First-principles data

Measurements on YFeO3 (Pnma) find a volume of 11.19 Å³/atom (diffraction). r2SCAN+U gives YFeO3 (P63/mmc) a V/N of 13 A^3/atom.
r2SCAN+U predicts that Np3 O12 Rb2 Zn1 (C2/m, No. 12) has a V/N of 17 A^3/atom.
r2SCAN gives Bi2 F8 Zn1 (C2/m, No. 12) a V/N of 14 A^3/atom.
r2SCAN gives F5 Ru1 Sr1 (C2/c, No. 15) a V/N of 17 A^3/atom.
r2SCAN+U gives F1 O5 V3 (P-1, No. 2) a V/N of 10 A^3/atom.
r2SCAN predicts that ScWC2 (P63/mmc) has a V/N of 11 A^3/atom.
r2SCAN predicts that Co6 Ni8 Pt1 (R-3, No. 148) has a V/N of 11 A^3/atom.
r2SCAN+rVV10 predicts that Tl2B2S5 (Cmcm) has a V/N of 24 A^3/atom.